Computed values

When substitutional Bi on the Sn site in SnGa (I-4m2) (1 of 16 replaced) is calculated with DFT (r2SCAN) (remark: doubtful: it includes the strain energy of another functional's geometry), the substitution energy is -0.11 eV.
We ran HSE06@PBE on the (11-20) surface of KYS2 (R-3m) (8.1 Å film) and found that its computed smallest direct gap is 3.664 eV.
When Ge substituting for Sn (next to 5 S and 1 Se) in a sheet of Sn2S3Se (1 in 12) is calculated with DFT (r2SCAN), the ionization potential is 6.41 eV.
When a neutral P-site vacancy in zinc-blende AlP (simulation box of 54 atoms) is calculated with r²SCAN+D3(BJ), the largest spin moment on one atom is 0.054 μB.
We ran DFT (PBEsol) on a sheet of SnVSe4 (C2/m) (thickness 1 layer) and found that its density of states within about 0.2 eV of the Fermi level is 0.509 states/eV per atom and its largest spin moment on one atom is 0.971 μB.
We ran PBE+D3(BJ) on Ta2PdS3Se3 (Cm) and found that its mean spacing of the layers is 5.922 Å.
When a (110)-oriented Ga2NiPt surface (P4/mmm) (d_slab = 8.5 Å) is calculated with DFT (PBE) (remark: doubtful: it includes the strain energy of another functional's geometry), the surface energy is 0.62 J/m2.
When a (11-20)-oriented CrNaSe2 surface (R-3m) (d_slab = 7.4 Å) is calculated with DFT (r2SCAN), the surface energy is 0.75 J/m2.
When alpha-PtO2 (P6_3mc) is calculated with MACE-MPA-0+D3(BJ) (machine-learned potential), the formation energy is -0.59 eV/atom. Experiment gives PtO2 (phase not stated) a formation enthalpy of -133.98 kJ/mol (298 K).
When a (001)-oriented MoFeSi2 surface (P2_1) (d_slab = 9.4 Å) is calculated with DFT (PBEsol), the magnetic moment is 0.34 μB/atom.
When CaO is calculated with DFT-LDA, the volume is 13.1 Å³/atom. Measurements on it find a volume of 13.91 Å³/atom (diffraction).
When Co2Cu (P2/m) is calculated with DFT (r2SCAN), the magnetic moment is 1.23 μB/atom.
We ran PBE+D3(BJ) on a sheet of ZrHf2Se4Te2 (C2/m) (thickness 1 layer) and found that its cleavage energy is 0.44 J/m2.
We ran HSE03 on a (11-20)-oriented wurtzite CdO surface (d_slab = 5.5 Å) and found that its computed band gap is 1.85 eV. In the lab, bulk CdO (rock-salt, Fm-3m) shows a band gap of 0.8 eV (298 K, indirect).
When AuCoAs2S2 (P2_1) is calculated with DFT (PBE), the volume is 17.3 Å³/atom.
When a (100)-oriented t-ZrO2 surface (d_slab = 7.2 Å) is calculated with PW91 (remark: doubtful: it includes the strain energy of another functional's geometry), the surface energy is 1.02 J/m2. Experimentally, ZrO2 (tetragonal, P42/nmc) has a mean surface energy of 0.9 J/m² (nanostructure, surface enthalpy, nanocrystalline samples, area from XRD crystallite size, oxide melt solution calorimetry).
When alpha-GeTe (R3m) is calculated with HSE06@PBE, the computed smallest direct gap is 0.743 eV.
When the (110) surface of Ti2HfCN2 (I4/mmm) (6.6 Å film) is calculated with DFT (r2SCAN), the density of states within about 0.2 eV of the Fermi level is 0.273 states/eV per atom.
When C substituting for N (site 3 of 4) in Ga3AlN4 (P3m1) (1 in 16) is calculated with DFT (PBE) (remark: doubtful), the net spin moment of the cell is 0.437 μB and the largest spin moment on one atom is 0.164 μB.
We ran AM05 on VNbZnCdO7 (P1) and found that its volume is 13.8 Å³/atom.
We ran DFT (PBE) on SiGe3N4O2 (P1) and found that its energy of mixing from Ge2N2O and Si2N2O in the Cmc21 structure is 2.425 meV/atom.
We ran AM05 on a neutral Al-on-Nb antisite in GaAlNb6 (Pm-3) (simulation box of 32 atoms) and found that its density of states within about 0.4 eV of the Fermi level is 1.042 states/eV per atom.
We ran DFT (r2SCAN) on a (001)-oriented MoTiN2O2 surface (C2/m) (d_slab = 12.6 Å) and found that its computed smallest direct gap is 1.898 eV.
We ran DFT-LDA on a sheet of 1T-HfS2 (P-3m1) (3-layer stack) and found that its ionization potential is 6.46 eV.
We ran DFT (PBEsol) on Co5Ru2Ge2Si2 (P3m1) and found that its density of states within about 0.4 eV of the Fermi level is 1.022 states/eV per atom, its spin polarisation near the Fermi level is -18.28 % and its largest spin moment on one atom is 1.233 μB.
When WV2NbSi8 (Pmmm) is calculated with PW91, the density of states within about 0.4 eV of the Fermi level is 0.344 states/eV per atom.
We ran DFT (PBEsol) on ZnMgO2 (Cmmm) and found that its volume is 12.4 Å³/atom.
We ran SevenNet-l3i5 (machine-learned potential) on RuCuAl4 (R-3m) and found that its lowest optical phonon at the zone centre (negative if imaginary) is 58.64 cm⁻¹.
We ran SevenNet-0 (machine-learned potential) on Mo3Fe (Fm-3m) and found that its formation energy is 0.14 eV/atom.
We ran SevenNet-l3i5 (machine-learned potential) on a neutral I-on-Li antisite in GaLiAsI (R3m) (28 atoms per supercell, pure elements as reference) and found that its formation energy is 1.95 eV.
We ran DFT (r2SCAN) on B20 NiSi (P2_13) and found that its density of states within about 0.4 eV of the Fermi level is 0.329 states/eV per atom.
We ran LAK on substitutional K on the Na site in villiaumite (NaF) (1 of 16 replaced) (remark: doubtful: it includes the strain energy of another functional's geometry) and found that its substitution energy is 0.62 eV.